compound & symmetry & system & method & result & measured \\
\hline
(NH₄)₂Mg₃(SO₄)₃(OH)₂·2H₂O & Cmc2₁, #36 & - & r²SCAN+rVV10 & crystal density 2.37 g cm⁻³; energy relative to competing phases -4 meV/atom; crystal binding energy relative to isolated atoms 4.19 eV atom⁻¹ & - \\
ordered Mg₀.₇₅Zn₀.₂₅S & Pmn2₁, #31 & - & r2SCAN meta-GGA & crystal density 2.53 g cm⁻³; energy relative to competing phases 26 meV/atom; crystal binding energy relative to isolated atoms 3.78 eV atom⁻¹ & - \\
CaPt₃As & P4/nmm, #129 & (1 0 0) surface plane & the study of adsorption in the RPA (on RPBE's orbitals and structures) & RPA energy of atop CO relative to its most stable non-atop site 0.12 eV & - \\
SbSiTe₃ & R3̄, #148 & - & r²SCAN+D4 & surface tellurium vacancy formation energy 1.61 eV & - \\
BiZn₁₆Al₁₅O₁₆N₁₆ & Cm, #8 & - & r²SCANh & computed bandgap 2.89 eV & - \\
Bi2S3 & Pnma & - & HSE06+D3 & computed min. direct gap 1.92 eV; bandgap calculated with spin–orbit coupling (SOC) 1.38 eV; crystal density 7.23 g cm⁻³; energy relative to competing phases -90 meV/atom & band gap 1.3 eV (orthorhombic), density 6.78 g/cm³ (orthorhombic, 298 K); Bi2S3 (Pnma): smallest direct gap 1.7 eV (electrodeposited film) \\
ScInS3 & C2/m & (131) surface & r2SCAN meta-GGA & VBM depth below vacuum 6.44 eV & - \\
AgZnGaS₃ & Cm, #8 & - & r²SCAN+rVV10 & bulk modulus B0 75 GPa & - \\
HfMnAs & Pnma, #62 & - & r2SCAN meta-GGA & formation enthalpy -0.76 eV atom⁻¹ & - \\
rhombohedral bismuth telluride & - & - & HSE06 hybrid DFT & computed min. direct gap 0.91 eV; bandgap calculated with spin–orbit coupling (SOC) 0.07 eV & smallest direct gap 0.18 eV, band gap 0.14 eV (300 K, optical absorption) \\
Sr2CrSbO6 & I4/m & - & r²SCAN+U & formation enthalpy -2.62 eV atom⁻¹ & - \\
kesterite CZTSe & - & neutral vacant zinc site & r2SCAN meta-GGA & net moment change per monovacancy (ΔM_vac) 0.00 Bohr magnetons & - \\
Cu2InAlSe4 & I-4 & - & HSE06 hybrid DFT & computed min. direct gap 1.50 eV; crystal density 5.19 g cm⁻³; energy relative to competing phases 3 meV/atom & - \\
K2ZnSe2 & Ibam & - & r2SCAN meta-GGA & modulus of elasticity in shear 11 GPa; E-modulus 30 GPa & - \\
BaAuAs & P63/mmc & (0001) surface & r2SCAN meta-GGA & r2SCAN energy change on adsorption of CO₂ without dissociation -1.03 eV & - \\
Cr₃Ni & Cmmm, #65 & - & r2SCAN meta-GGA & maximum local magnetic moment 2.49 Bohr magnetons; magnetisation μ0M 0.00 T; abs(P(EF)) 0.00 %; energy advantage of parallel spin alignment over the best alternative arrangement -264 meV per magnetic atom & - \\